First-principles data

When a (10$\bar{1}$0) slab of WRu$_5$ (~8 Å thick ({11-20} of the parent hexagonal lattice), outermost Ru replaced by Co) is calculated with DFT-r2SCAN, the vacuum work function is 4.74 eV.

We ran DFT-PBEsol on HgGa$_2$Se$_2$ (C2/m) (remark: without LO-TO splitting) and found that its highest-frequency Γ mode without LO–TO splitting is 305 cm-1.

When Cd-site vanadium in CdAs$_2$ (I4$_1$22) (1 of 16 replaced) is calculated with MACE-MPA-0 (machine-learned potential), the substitution energy is 1.22 eV.

When Sc$_5$RhAg$_4$ (P4/mmm) is calculated with DFT-r2SCAN, the ΔE$_f$ is -0.44 eV per atom.

We ran AM05 on N-site F (F$_\text{N}$) (site 4 of 4) in Mo$_7$CrN$_8$ (P3m1) (12.5% F doping) and found that its DOS within ~0.4 eV of E$_F$ is 0.464 states/eV per atom.

We ran DFT-HSE06 on YTi$_2$Ni$_9$ (R$\bar{3}$m) and found that its ΔE$_f$ is -0.22 eV per atom.

We ran DFT-r2SCAN on Hf$_2$Se (P6$_3$/mmc) and found that its theoretical energy band gap is 0.00 eV.

We ran PET-MAD-S 1.6 (machine-learned potential) on Ba2Na2SeSF2 (Imma) and found that its mean atomic volume is 23.5 Å^3/atom.

We ran DFT-HSE06 on a neutral Co-on-Ni antisite defect (Co$_\text{Ni}$) in LaCoNi (P$\bar{6}$m2) (24-atom supercell) and found that its DOS within ~0.4 eV of E$_F$ is 0.450 states/eV per atom, its spin polarisation near the Fermi level is -19.45 %, its net spin magnetisation per cell is 14.89 μ_B and its maximum local spin moment is 1.936 μ_B.

We ran PET-OMat-S (machine-learned potential) on BaPb4Se5 (Immm) (remark: without LO-TO splitting) and found that its highest-frequency Γ mode without LO–TO splitting is 161 cm-1.

We ran DFT-r2SCAN on a neutral Bi vacancy in BiP (P2/m) (32-atom cell) (remark: doubtful: the result may have an error that comes from the set-up or the analysis) and found that its average outward relaxation of the first-neighbor shell around the defect is 0.034 angstrom.

We ran r2SCAN+D3(BJ)-ATM+SOC on the neutral S self-interstitial (S$_\text{i}$) in TiSn$_3$S$_4$Se$_4$ (Pm) (24-atom supercell, elemental reference states) (remark: doubtful: it includes the strain energy of another functional's geometry) and found that its defect formation enthalpy ΔH$_f$ is 0.76 eV.

When a neutral vacancy on the P sublattice (V$_\text{P}$) (6-fold site) in ScNi$_6$P$_4$ (P$\bar{6}$m2) (33-atom supercell, elemental reference states) is calculated with DFT-PBEsol, the defect formation enthalpy ΔH$_f$ is 1.71 eV.

When a neutral Np vacancy in NpS (Fm-3m) (32-atom cell) is calculated with DFT-HSE06 (remark: doubtful), the net spin magnetisation per cell is 60.79 μ_B.

When the CaRhSb$_2$ (100) surface (P4/nmm) (10.8 Å thick layer) is calculated with DFT-r2SCAN, the mean distance to the closest neighbouring atom is 2.809 angstrom, the slab thickness d between the centres of the outermost atoms is 9.156 angstrom and the minimum nearest-neighbour distance is 2.497 angstrom.

We ran MACE-MPA-0 (machine-learned potential) on LaBiO2Te (Fmm2) and found that its Hill-averaged shear modulus G$_H$ is 22.63 GPa, its VRH Young's modulus is 61.70 GPa, its c$_{11}$ is 143.5 GPa, its c$_{12}$ is 54.25 GPa, its c$_{13}$ is 47.10 GPa and its c$_{33}$ is 102.8 GPa.

When Co$_4$Pt$_5$Ni$_4$ (I4/m) is calculated with DFT-PBEsol, the magnetization M is 0.90 μB per atom.

We ran r2SCAN+D3(BJ) on a neutral B-on-Ga antisite defect (B$_\text{Ga}$) (site 1 of 2) in Ga$_2$Al$_2$BAs$_5$ (R3m) (40-atom supercell, elemental reference states) (remark: doubtful: it includes the strain energy of another functional's geometry) and found that its defect formation enthalpy ΔH$_f$ is 1.65 eV.

When a neutral H interstitial in Ge3C2 (Imm2) (30-atom cell) is calculated with DFT-HSE06, the DOS within ~0.4 eV of E$_F$ is 0.058 states/eV per atom.

When the BaMgY$_2$O$_5$ (100) surface (Immm) (3.8 Å thick layer) is calculated with TPSS (remark: doubtful: it includes the strain energy of another functional's geometry), the E$_{surf}$ is 1.01 J/m^2.

We ran DFT-r2SCAN on the HfNb$_2$N (100) surface (P4/nmm) (9.7 Å thick layer) and found that its mean distance to the closest neighbouring atom is 2.303 angstrom, its slab thickness d between the centres of the outermost atoms is 8.239 angstrom and its minimum nearest-neighbour distance is 1.970 angstrom.

When AsP (R$\bar{3}$m) is calculated with r2SCAN+rVV10, the DOS within ~0.4 eV of E$_F$ is 0.160 states/eV per atom.

When the (110) surface of PtAu3 (Pmmm) (7.0 Å film) is calculated with DFT-PBEsol, the vacuum work function is 5.46 eV.

When Sr$_2$IrPtSi$_2$ (P$\bar{4}$m2) is calculated with DFT-r2SCAN, the theoretical energy band gap is 0.00 eV.

We ran PBEsol+DMFT on HfTiAu$_{10}$Zn$_8$ (I4/mmm) and found that its largest lasting magnetic moment of any d shell in the paramagnetic regime is 0.840 μ_B, its instantaneous d-shell moment (maximum over sites) is 1.779 μ_B and its effective mass enhancement is 1.392.

When the BaNiCu$_2$ (11$\bar{2}$0) surface (R$\bar{3}$m) (4.2 Å thick layer) is calculated with BLYP, the DOS within ~0.2 eV of E$_F$ is 0.705 states/eV per atom.

We ran PET-OMat-S (machine-learned potential) on SrCa$_2$Zn$_5$Ga$_4$ (C2) and found that its polycrystalline transverse sound velocity is 2.299 km s⁻¹ and its Debye temperature derived from elastic moduli is 279.0 K.

We ran r2SCAN+SOC on a neutral vacancy on the Hf sublattice (V$_\text{Hf}$) (site 1 of 2) in Hf$_4$Ta$_2$Al$_3$C$_3$ (C2/c) (24-atom supercell, elemental reference states) (remark: doubtful: it includes the strain energy of another functional's geometry) and found that its defect formation enthalpy ΔH$_f$ is 4.93 eV.

We ran DFT-r2SCAN on a neutral Pb-on-Pd antisite defect (Pb$_\text{Pd}$) in TiPdPb (F$\bar{4}$3m) (24-atom supercell) and found that its average outward relaxation of the first-neighbor shell around the defect is 0.213 angstrom and its greatest distance moved by any host atom is 0.227 angstrom.

We ran DFT-r2SCAN on CdGeO$_3$ perovskite and found that its mean atomic volume is 10.3 Å^3/atom. Experimentally, CdGeO3 (C2/c) has a volume of 12.98 Å³/atom (diffraction).

We ran DFT-HSE06 on the Pt$_3$Sn$_4$ (001) surface (C2/m) (10.8 Å thick layer) and found that its theoretical energy band gap is 0.00 eV.

We ran PBEsol+D3(BJ) on the LiCaGaF$_6$ (11$\bar{2}$0) surface (P312) (7.6 Å thick layer) and found that its ionization energy is 8.49 eV.